compound  symmetry  functional  remark  polycrystalline longitudinal sound velocity [km s⁻¹]  transverse sound velocity v_t of the polycrystalline aggregate [km s⁻¹]  Θ_D (elastic) [K]  experiment
Ni2SiO4  Fd-3m  rigid-ion Morse (force field)  -  8.126  4.564  714.9  longitudinal speed of sound 8.486 km/s (spinel, single crystal, 298 K, Hill average of single-crystal constants, Brillouin scattering), transverse speed of sound 4.5 km/s (spinel, polycrystal, sample density 5.12 g/cm3), Debye temperature 708 K (single crystal, from elastic constants, mean sound speed from measured single-crystal elastic constants)
Mn₃FeB₃C  Pm, no. 6  DFT-r2SCAN  -  8.098  4.959  803.3  -
CrFe5Ni6  C2/m  DFT-PBEsol  doubtful  6.335  3.502  526.5  -
In₂AlGa₃P₄As₂  C2, no. 5  GFN1-xTB (tight binding)  -  4.998  2.641  306.7  -
Al₅Ga₃N₄P₄  P1, no. 1  PET-MAD-S 1.6 (machine-learned potential)  -  7.824  4.511  604.4  -
Ga₄Al₄AsPSb₆  Cm, no. 8  PET-OMAD-S (machine-learned potential)  -  4.398  2.453  271.1  -
TaNbW₄  P1̄, no. 2  DFT-PBEsol  -  5.092  2.701  355.1  -
Ba₂ZnSn  Fm3̄m, no. 225  MACE-MPA-0+D3(BJ) (machine-learned potential)  -  3.122  1.830  184.6  -
Hf₄Ti₂PdSb  Pm, no. 6  DFT-PBEsol  -  4.259  2.262  282.9  -
IrRh₂Co₄  C2/m, no. 12  DFT-PBEsol  -  5.664  3.088  448.1  -
LuScNi₂Ga₄  Amm2, no. 38  DFT-HSE06  -  5.000  2.881  378.2  -
TaW₂Mo  F4̄3m, no. 216  EAM (force field)  -  5.074  2.710  355.6  -